Simulation summary

Within r2SCAN, TiMo3 (space group #71) is found to have an a of 3.159 Å, a lattice constant b of 4.421 Å, a c of 8.945 Å, a crystal density of 8.926 g/cm3, a mean nearest-neighbour distance of 2.695 Å and an average nearest-neighbor distance around Ti (CN = 14) of 2.910 Å.

Within r2SCAN, Zr3MoRh2 (space group #123) is found to have an a of 3.318 Å, a c of 9.783 Å, a crystal density of 8.872 g/cm3 and a mean nearest-neighbour distance of 2.828 Å.

Zr2BTe (space group #194) was studied in r2SCAN, where its a equals 3.661 Å, its c equals 13.38 Å, its crystal density equals 6.861 g/cm3 and its mean nearest-neighbour distance equals 2.586 Å.

Measurements on TiTe2 (P-3m1) find a density of 6.24 g/cm³. titanium ditelluride (space group #186) was studied in r2SCAN+rVV10, where its a equals 3.770 Å, its c equals 13.55 Å, its crystal density equals 6.036 g/cm3 and its mean nearest-neighbour distance equals 2.765 Å.

GaAl3N3As (space group #156) was studied in r2SCAN, where its a equals 3.310 Å, its c equals 11.09 Å, its crystal density equals 4.222 g/cm3 and its mean nearest-neighbour distance equals 1.973 Å.

Zn2Ge2P2SbAs (space group P1) (+0.8% biaxial strain in the (001) plane) was studied in HSE06, where its a equals 5.736 Å, its lattice constant b equals 5.759 Å, its c equals 6.831 Å, its crystal density equals 4.848 g/cm3, its mean nearest-neighbour distance equals 2.404 Å and its shortest Zn–X distance (X in the first shell) equals 2.379 Å.

As measured, CdGeP2 (I-42d) has a = 5.74 Å and a density of 4.48 g/cm³ (chalcopyrite). Within r2SCAN, chalcopyrite cadmium germanium phosphide (space group #122) is found to have an a of 5.761 Å, a c of 10.83 Å, a crystal density of 4.564 g/cm3, a mean nearest-neighbour distance of 2.393 Å and an average nearest-neighbor distance around Ge (CN = 4) of 2.336 Å.

MgY2Rh2 (space group #71) (at 6 GPa) was studied in r2SCAN, where its a equals 4.142 Å, its lattice constant b equals 5.857 Å, its c equals 8.115 Å, its crystal density equals 6.881 g/cm3, its mean nearest-neighbour distance equals 2.715 Å and its shortest Rh–X distance (X in the first shell) equals 2.602 Å.

Experiment gives unstrained WSe2 (2H hexagonal, P63/mmc) a = 3.287, c = 12.983 Å (powder, 300 K, synchrotron XRD). Experiment gives unstrained WSe2 (P63/mmc) a density of 9.2 g/cm³. 2H-tungsten diselenide (ε_[11-20] = -0.5%, uniaxial) was studied in r2SCAN+D3(BJ), where its a equals 3.298 Å, its c equals 13.08 Å, its crystal density equals 9.239 g/cm3, its mean nearest-neighbour distance equals 2.528 Å, its shortest W–X distance (X in the first shell) equals 2.528 Å and its maximum first-shell W–neighbour separation r_max equals 2.532 Å.

Within PBEsol, Mn5Si (space group #65) (at 2 GPa) is found to have an a of 3.865 Å, a lattice constant b of 8.432 Å, a c of 3.869 Å, a crystal density of 7.974 g/cm3, a mean nearest-neighbour distance of 2.383 Å and a shortest Mn–X distance (X in the first shell) of 2.375 Å.

Hf2MoIn (space group #123) (at 6 GPa) was studied in r2SCAN, where its a equals 3.411 Å, its c equals 6.575 Å, its crystal density equals 12.32 g/cm3, its mean nearest-neighbour distance equals 2.878 Å, its shortest Mo–X distance (X in the first shell) equals 2.835 Å and its maximum first-shell Mo–neighbour separation r_max equals 2.835 Å.

When Si2N2O (Cmc21) is measured, a = 8.891, b = 5.478, c = 4.83 Å (diffraction, on the paper's own axes). When unstrained Si2N2O (sinoite, Cmc21) is measured, the density is 2.84 g/cm³ (calculated density). sinoite (disilicon dinitride oxide) (ε_[001] = -1%, uniaxial) was studied in r2SCAN, where its a equals 8.900 Å, its lattice constant b equals 5.506 Å, its c equals 4.807 Å, its crystal density equals 2.825 g/cm3, its mean nearest-neighbour distance equals 1.661 Å and its shortest O–X distance (X in the first shell) equals 1.626 Å.

Measurements on Cu4O3 (I41/amd) find a = 5.84, c = 9.93 Å (paramelaconite, tetragonal) and a density of 6.04 g/cm³ (paramelaconite, tetragonal). Within r2SCAN, Cu4O3 (space group #141) is found to have an a of 5.803 Å, a c of 9.846 Å, a crystal density of 6.053 g/cm3 and a mean nearest-neighbour distance of 1.860 Å.

Ag4Sn2S2Te3Se (space group #1) was studied in PBEsol, where its a equals 7.000 Å, its lattice constant b equals 7.391 Å, its c equals 7.484 Å, its crystal density equals 5.866 g/cm3 and its mean nearest-neighbour distance equals 2.558 Å.

Within r2SCAN, Ti2V3C4 (space group #12) (at 12 GPa) is found to have an a of 9.649 Å, a lattice constant b of 2.915 Å, a c of 7.149 Å, a crystal density of 5.584 g/cm3, a mean nearest-neighbour distance of 2.003 Å and a shortest C–X distance (X in the first shell) of 1.956 Å.

Within r2SCAN, KLiO (space group Cmce) is found to have an a of 8.585 Å, a lattice constant b of 6.357 Å, a c of 6.392 Å, a crystal density of 2.362 g/cm3, a mean nearest-neighbour distance of 2.173 Å and a shortest K–X distance (X in the first shell) of 2.802 Å.

Within r2SCAN+rVV10, Sn2TeSe4S2 (space group #5) is found to have an a of 6.590 Å, a lattice constant b of 11.45 Å, a c of 6.198 Å, a crystal density of 5.292 g/cm3, a mean nearest-neighbour distance of 2.650 Å and a cell angle beta (conventional cell) of 90.87 °.

Within PBEsol, BaSr7Si16 (space group Pm) is found to have an a of 8.544 Å, a lattice constant b of 6.399 Å, a c of 10.98 Å, a crystal density of 3.319 g/cm3, a mean nearest-neighbour distance of 2.673 Å and a cell angle beta (conventional cell) of 90.16 °.

Within HSE06, Cs2KMoCl6 (space group #225) is found to have an a of 10.92 Å, a crystal density of 3.132 g/cm3 and a mean nearest-neighbour distance of 2.790 Å.

Ca3As2P (space group P-62m) (-1.5% uniaxial strain along [0001]) was studied in r2SCAN, where its a equals 7.801 Å, its c equals 5.760 Å, its crystal density equals 3.294 g/cm3, its mean nearest-neighbour distance equals 2.699 Å, its shortest As–X distance (X in the first shell) equals 2.538 Å and its maximum first-shell As–neighbour separation r_max equals 2.538 Å.

Cd2Ag3 (space group Immm) (-1.5% uniaxial strain along [001]) was studied in r2SCAN, where its a equals 2.973 Å, its lattice constant b equals 4.180 Å, its c equals 14.76 Å, its crystal density equals 9.934 g/cm3, its mean nearest-neighbour distance equals 2.915 Å and its shortest Cd–X distance (X in the first shell) equals 2.907 Å.

In the lab, KH2N (P21/m) shows a = 4.586, b = 3.904, c = 6.223 Å (on the paper's own axes) and a density of 1.64 g/cm³ (298 K). KH2N (space group #11) was studied in PBEsol, where its a equals 4.526 Å, its lattice constant b equals 3.699 Å, its c equals 6.121 Å, its crystal density equals 1.801 g/cm3, its mean nearest-neighbour distance equals 1.463 Å and its cell angle beta (conventional cell) equals 97.46 °.

MgGa2Se2Te2 (space group #5) (+2% (100) biaxial strain) was studied in r2SCAN, where its a equals 8.350 Å, its lattice constant b equals 11.45 Å, its c equals 6.061 Å, its crystal density equals 4.609 g/cm3, its mean nearest-neighbour distance equals 2.523 Å and its shortest Mg–X distance (X in the first shell) equals 2.613 Å.

Within r2SCAN+D3(BJ), HfTeSe (space group #12) (+0.75% (100) biaxial strain) is found to have an a of 14.49 Å, a lattice constant b of 3.900 Å, a c of 6.731 Å, a crystal density of 7.449 g/cm3, a mean nearest-neighbour distance of 2.742 Å and a shortest Te–X distance (X in the first shell) of 2.895 Å.

CsHF (space group #12) was studied in PBEsol, where its a equals 5.835 Å, its lattice constant b equals 5.834 Å, its crystal density equals 3.707 g/cm3, its cell angle beta (conventional cell) equals 108.9 °, its shortest H–X distance (X in the first shell) equals 0.773 Å and its maximum first-shell H–neighbour separation r_max equals 0.773 Å.

NaLi3TiS4 (space group P-43m) was studied in r2SCAN, where its a equals 5.898 Å, its crystal density equals 1.780 g/cm3 and its mean nearest-neighbour distance equals 2.391 Å.

YScAl2N4 (space group #10) (+1.2% (001) biaxial strain) was studied in r2SCAN, where its a equals 5.416 Å, its lattice constant b equals 3.161 Å, its c equals 5.392 Å, its crystal density equals 4.664 g/cm3, its mean nearest-neighbour distance equals 2.160 Å and its shortest N–X distance (X in the first shell) equals 2.098 Å.

Y2ZnSb4 (space group #115) was studied in r2SCAN, where its a equals 4.278 Å, its c equals 10.10 Å, its crystal density equals 6.560 g/cm3 and its mean nearest-neighbour distance equals 2.913 Å.

Fr2MnI2Cl4 (space group I4/mmm) (-1% biaxial strain in the (001) plane) was studied in r2SCAN, where its a equals 8.046 Å, its c equals 9.644 Å, its crystal density equals 4.769 g/cm3, its mean nearest-neighbour distance equals 2.719 Å, its shortest Mn–X distance (X in the first shell) equals 2.280 Å and its maximum first-shell Mn–neighbour separation r_max equals 2.280 Å.

As measured, Li2O (Fm-3m) has a = 4.628 Å (antifluorite) and a density of 2.01 g/cm³ (fluorite, X-ray). Within PBEsol, alpha-lithia is found to have an a of 4.586 Å, a crystal density of 2.058 g/cm3, a mean nearest-neighbour distance of 1.986 Å and a minimum distance from Li to any other atom of 1.986 Å.

As measured, Ca2CuO3 (Immm) has a = 3.259, b = 3.779, c = 12.239 Å (diffraction, on the paper's own axes). As measured, unstrained Ca2CuO3 (Immm) has a density of 4.28 g/cm³ (single crystal, directly measured density). Within r2SCAN, dicalcium cuprate (space group #71) (ε_[100] = -2%, uniaxial) is found to have an a of 3.183 Å, a lattice constant b of 3.790 Å, a c of 12.13 Å, a crystal density of 4.349 g/cm3, a mean nearest-neighbour distance of 2.051 Å and a shortest Cu–X distance (X in the first shell) of 1.895 Å.

Within HSE06, Ag3InAl2Se6 (space group #82) is found to have an a of 6.061 Å, a c of 33.88 Å, a crystal density of 5.156 g/cm3, a mean nearest-neighbour distance of 2.486 Å and an average nearest-neighbor distance around Ag (CN = 4) of 2.676 Å.